formula & space group & case & theory & remark & result & lab value \\
\hline
GeTiO$_{4}$ & P$\bar{3}$m1, trigonal & uniaxial strain ∥ [11$\bar{2}$0]: +2.25%, transverse dimensions constant & rigid-ion Morse (force field) & - & energy relative to the unstrained cell 4.990 meV/atom; uniaxial stress, positive in tension 3.177 GPa & - \\
Nb4AsP3 & C2 & - & PBEsol & doubtful & density of states within about 0.2 eV of the Fermi level 0.113 states/eV per atom & - \\
Ge$_{3}$SiO$_{8}$ & Pmm2, orthorhombic & - & r2SCAN & - & energy relative to the Immm order 3.483 meV/atom & - \\
MgHg$_{4}$S$_{4}$Se & R3m, rhombohedral & - & PET-OMat-S (machine-learned potential) & - & shear modulus (Hill average) 16.26 GPa; Young's modulus (Hill average) 43.84 GPa; elastic constant C11 70.81 GPa; elastic constant C12 39.61 GPa; elastic constant C13 32.92 GPa; elastic constant C33 80.94 GPa & - \\
L10 iron palladium & - & - & RPBE & - & density of states within about 0.2 eV of the Fermi level 0.731 states/eV per atom; mean Fermi velocity 4.416 10⁵ m/s; spin polarisation near the Fermi level -59.72 %; largest spin moment on one atom 3.020 μB & ordered moment 3.01 μB (for Fe, extrapolated from room temperature to 0 K, by neutron diffraction) \\
Mg$_{5}$ZnO$_{6}$ & Cm, monoclinic & - & HSE06@PBE & - & computed smallest direct gap 4.651 eV & - \\
lutetium scandate (LuScO$_{3}$) & R3m, rhombohedral & uniaxial strain ∥ [0001]: +3%, transverse dimensions constant & PW91 & - & computed band gap 2.86 eV & - \\
PbSrZr$_{2}$O$_{6}$ & P4/mmm, tetragonal & keeping the BaSrZr$_{2}$O$_{6}$ lattice & BLYP & doubtful & mean electron effective mass 0.89 electron masses & - \\
CuAu-ordered InGaP$_{2}$ & P$\bar{4}$m2, tetragonal & - & GW (G0W0 from PBE) & - & computed band gap 1.61 eV & InGaP2 (phase not stated): band gap 1.86 eV (lattice-matched to GaAs; varies with ordering) \\
cubic cesium lead chloride & - & +1.6% biaxial strain in (111), no Poisson relaxation & PET-OMat-S (machine-learned potential) & - & energy relative to the unstrained cell 2.737 meV/atom; mean in-plane stress, positive in tension 0.700 GPa & - \\
alpha-germanium selenide & Pnma, orthorhombic & - & HSE06 & - & computed smallest direct gap 1.434 eV & smallest direct gap 1.15 eV (single crystal, room-temperature absorption) \\
Ge$_{2}$CO$_{6}$ & C2, monoclinic & (001) biaxial strain, ε = +0.8% & SevenNet-l3i5+D3(BJ) (machine-learned potential) & - & volume 11.5 Å³ per atom & - \\
LiTl2InF6 & Fm-3m & +2% uniaxial strain along [001], other dimensions held & PBE0@PBE & - & computed band gap 6.04 eV & - \\
Ru$_{3}$Ga & P6$_{3}$/mmc, hexagonal & - & PBEsol & - & net magnetic moment 0.00 μB per atom & - \\
InGaS$_{2}$ & P$\bar{6}$m2, hexagonal & -3% uniaxial strain parallel to [0001] & SevenNet-l3i5+D3(BJ) (machine-learned potential) & - & volume 23.6 Å³ per atom & - \\
CsLaNF & R3m, rhombohedral & uniaxial strain ∥ [11$\bar{2}$0]: +3%, transverse dimensions constant & PBE & - & energy relative to the unstrained cell 5.502 meV/atom; uniaxial stress, positive in tension 2.652 GPa & - \\